DFT results

Calculations on the (110) surface of LaTaO4 (Cmc21) (ending in O over La, from the bulk band edges) with HSE06 yield an IP of 6.71 eV.

Calculations on the (2 1 0) In$_3$GaP$_4$ surface (P-43m, No. 215) (P termination above 2 In, from the bulk band edges) with r2SCAN yield an IP of 5.07 eV.

Calculations on the (01-15) BaNi$_3$V$_2$O$_8$(OH)$_2$ surface (R-3m, No. 166) (half a plane of Ni termination above 2 O and OH, from the bulk band edges) with HSE06 yield an IP of 6.57 eV.

With HSE06, we obtain for the (0 0 1) SrO$_2$ surface (I4/mmm, No. 139) (O termination above Sr, from the bulk band edges) an IP of 5.89 eV.

With r2SCAN, we obtain for the (1 0 0) Ba$_3$Al$_4$O$_9$ surface (P-1, No. 2) (BaO termination above Ba, from the bulk band edges) an IP of 4.92 eV.

With HSE06, we obtain for the (10-10) surface of CaAl2Ge2O8 (P-3) (ending in half a plane of CaO2 over AlGeO, from the bulk band edges) an IP of 8.07 eV.

Calculations on the (2 2 1) Li$_4$GeO$_4$ surface (Cmcm, No. 63) (half a plane of Li termination above Li, 2 O (out of LiO$_2$), Li (out of LiO$_2$), O, Li, GeO, half a plane of Li and GeO, from the bulk band edges) with r2SCAN yield an IP of 5.00 eV.

Calculations on the (1 1 0) MgSO$_4$ surface (Cmcm, No. 63) (half a plane of Mg termination above O, from the bulk band edges) with r2SCAN yield an IP of 7.55 eV.

With HSE06, we obtain for the (0 1 1) KClO$_3$ surface (Pnma, No. 62) (O termination above K, from the bulk band edges) an IP of 7.66 eV.

Calculations on the (0 1 0) Rb$_2$Be$_2$Si$_2$O$_7$ surface (Pnn2, No. 34) (Rb$_2$O termination above Si, from the bulk band edges) with r2SCAN yield an IP of 4.74 eV.

Calculations on the (001) surface of C6H6CuN5 (Pmmn) (ending in N over 2 C, 2 N (out of N2H2), 2 H (out of N2H2), Cu, C2H4 and 2 N, from the bulk band edges) with HSE06 yield an IP of 6.85 eV.

Measurements on CaZn2P2 (P-3m1) find an ionisation energy of 5 eV (powder, photoelectron yield spectroscopy). With HSE06, we obtain for the (10-12) CaZn$_2$P$_2$ surface (P-3m1, No. 164) (P termination above Zn, from the bulk band edges) an IP of 4.74 eV.

With r2SCAN, we obtain for the (1 0 -1) Lu$_6$Ge$_4$O$_{17}$ surface (P2/c, No. 13) (O termination above Ge and Lu, from the bulk band edges) an IP of 7.03 eV.

Calculations on the (110) surface of CsP7 (Pbcm) (ending in 2 Cs over P, from the bulk band edges) with r2SCAN+rVV10 yield an IP of 3.36 eV.

With HSE06, we obtain for the (0001) SrCd$_2$Sb$_2$ surface (P-3m1, No. 164) (Cd termination above Sb, from the bulk band edges) an IP of 4.23 eV.

With HSE06, we obtain for the (1 0 0) half-Heusler HfPdSn surface (F-43m, No. 216) (Pd termination above HfSn, from the bulk band edges) an IP of 4.23 eV.

Calculations on the (0 1 1) Ba$_3$MgGeN$_4$ surface (Pnna, No. 52) (Ba termination above MgN$_2$, from the bulk band edges) with r2SCAN yield an IP of 2.32 eV.

With r2SCAN, we obtain for the (1 0 1) rutile ZnF$_2$ surface (P4$_2$/mnm, No. 136) (F termination above Zn, from the bulk band edges) an IP of 8.47 eV.

Calculations on the (10-10) K$_6$Na$_3$AlSb$_4$ surface (P6$_3$/mmc, No. 194) (4 K termination above 2 Na, from the bulk band edges) with r2SCAN+rVV10 yield an IP of 2.35 eV.

With HSE06, we obtain for the (1 -1 0) NaP$_{15}$ surface (P-1, No. 2) (half a plane of P termination above 2 P, 2 P, P, half a plane of P and 2 P, from the bulk band edges) an IP of 6.15 eV.

In experiments on BaSnO3 (Pm-3m), the ionisation energy is 7.01 eV. Calculations on the (1 1 0) cubic BaSnO$_3$ surface (Pm-3m, No. 221) (half a plane of O termination above BaSnO, from the bulk band edges) with HSE06 yield an IP of 7.55 eV.

Calculations on the (10-11) Ca$_4$NiO$_6$ surface (R-3c, No. 167) (O termination above 2 Ca, from the bulk band edges) with r2SCAN+U yield an IP of 4.25 eV.

With r2SCAN+rVV10, we obtain for the (1 1 0) CdBeTe$_2$ surface (I-42d, No. 122) (Te termination above CdBe, from the bulk band edges) an IP of 5.47 eV.

Calculations on the (0 0 1) C$_{12}$H$_8$FeN$_{10}$ surface (C2/m, No. 12) (H termination above N, from the bulk band edges) with HSE06 yield an IP of 5.59 eV.

With r2SCAN, we obtain for the (1 0 -1) Ca$_2$Al$_2$SiO$_7$ surface (P2$_1$, No. 4) (O termination above AlO, from the bulk band edges) an IP of 6.96 eV.

Calculations on the (0 1 0) orthorhombic NiSe$_2$ surface (Se termination above Ni, from the bulk band edges) with r2SCAN yield an IP of 5.06 eV.

With r2SCAN+rVV10, we obtain for the (1 3 0) BaCaMnTe$_3$ surface (Cmcm, No. 63) (Mn termination above Ba, from the bulk band edges) an IP of 4.49 eV.

With HSE06, we obtain for the (001) surface of LiTbO2 (Pnma) (ending in Li over half a plane of O, O and Tb, from the bulk band edges) (remark: 4f levels left out) an IP of 5.92 eV.

Calculations on the (01-111) tetradymite-type Bi$_2$TeSe$_2$ surface (Se termination above Bi and Te, from the bulk band edges) with r2SCAN+rVV10 yield an IP of 5.31 eV.

Calculations on the (001) surface of La2Mo3O12 (P-421m) (ending in O over Mo, from the bulk band edges) with HSE06 yield an IP of 9.73 eV.

Calculations on the (1 0 0) C$_6$H$_8$Cl$_2$CuN$_2$ surface (C2/m, No. 12) (H$_2$Cl termination above 2 H, from the bulk band edges) with HSE06 yield an IP of 7.26 eV.

Calculations on the (110) surface of LiAlSi (F-43m) (ending in LiAlSi over LiAlSi, from the bulk band edges) with HSE06 yield an IP of 3.95 eV.